{"compound": "tetragonal NbZn2Ag", "space_group": "P4/mmm, no. 123", "system": "in the NbAu2Ag lattice", "method": "DFT-PBEsol", "resistivity from phonons at 300 K (in the basal plane) [μΩ cm]": 16.44, "resistivity from phonons at 300 K (along c) [μΩ cm]": 29.82, "electron-phonon coupling constant λ": 0.481, "electrons' mean free path at 300 K [nm]": 6.595}
{"compound": "hexagonal CsCuS", "space_group": "P6_3/mmc, no. 194", "method": "DFT (LDA)", "remark": "doubtful: it includes the strain energy of another functional's geometry", "formation energy [eV per atom]": -0.76}
{"compound": "monoclinic Y2In2Se5S", "space_group": "Cm, no. 8", "method": "HSE06+D3(BJ)", "volume [Å³ per atom]": 26.9}
{"compound": "orthorhombic Cu2Ni", "space_group": "Cmcm, no. 63", "method": "DFT-HSE06", "density of states within about 0.2 eV of the Fermi level [states/eV per atom]": 0.240}
{"compound": "tetragonal EuVNiAs2", "space_group": "I-4m2, no. 119", "method": "PBEsol+U", "volume [Å³ per atom]": 18.4}
{"compound": "tetragonal ordered AlSb0.5As0.5", "space_group": "P4/mmm, no. 123", "method": "WC", "remark": "without LO-TO splitting", "highest zone-center phonon frequency [cm⁻¹]": 268}
{"compound": "trigonal PbBr2 (lead bromide)", "space_group": "P3m1, no. 156", "method": "DD-RSH-CAM", "theoretical smallest direct gap [eV]": 4.055, "experiment": "PbBr2 (Pnma): optical gap = 3.97 eV (8 K, polarized reflectance)"}
{"compound": "tetragonal NiCoS2", "space_group": "P-4m2, no. 115", "system": "+1.5% [100] uniaxial strain, lateral dimensions fixed", "method": "rVV10", "net magnetic moment [μB per atom]": 0.00}
{"compound": "hexagonal TaRhNi", "space_group": "P6_3/mmc, no. 194", "method": "PET-OMat-S (machine-learned potential)", "volume [Å³ per atom]": 14.1}
{"compound": "tetragonal TiGeSi", "space_group": "P4/mmm, no. 123", "method": "DFT-HSE06", "remark": "doubtful: it includes the strain energy of another functional's geometry", "formation energy [eV per atom]": -0.27}
{"compound": "orthorhombic Mo5Ir", "space_group": "Cmmm, no. 65", "method": "DFT-HSE06", "theoretical band gap [eV]": 0.00}
{"compound": "orthorhombic TaPt2", "space_group": "Cmcm, no. 63", "method": "optB86b-vdW", "density of states within about 0.2 eV of the Fermi level [states/eV per atom]": 0.409}
{"compound": "Ti2WRu", "space_group": "Fm-3m", "method": "DFT-PBEsol", "elastic constant C44 [GPa]": 57.95, "Drude plasma energy (mean over directions) [eV]": 7.256, "resistivity times mean free path, ρλ (mean over directions) [10⁻¹⁶ Ω m²]": 6.063, "Poisson's ratio (Hill average)": 0.357, "longitudinal speed of sound in a polycrystal [km/s]": 5.371, "transverse speed of sound in a polycrystal [km/s]": 2.533}
{"compound": "tetragonal Ta3ZrW2", "space_group": "P4/mmm, no. 123", "system": "ε_[001] = +1%, uniaxial", "method": "rev-vdW-DF2", "density of states within about 0.2 eV of the Fermi level [states/eV per atom]": 0.963}
{"compound": "orthorhombic PtRh2Cu", "space_group": "Cmmm, no. 65", "method": "HSE03", "remark": "without LO-TO splitting", "highest zone-center phonon frequency [cm⁻¹]": 239}
{"compound": "hexagonal TaAu5", "space_group": "P-62m, no. 189", "method": "EAM (force field)", "lowest optical phonon at the zone centre (negative if imaginary) [cm⁻¹]": 42.84}